La2GeS5 (P21/c): theory against experiment

Density: calculated: r²SCAN 4.41 g/cm³; r²SCAN+rVV10 4.14 g/cm³ | experiment: 4.45 g/cm³ (monoclinic); 4.55 g/cm³ (monoclinic, La2GeS5 type, X-ray density)
Volume: calculated: r²SCAN+rVV10 25.59 Å³/atom; r²SCAN 24.02 Å³/atom | experiment: 23.47 Å³/atom (diffraction)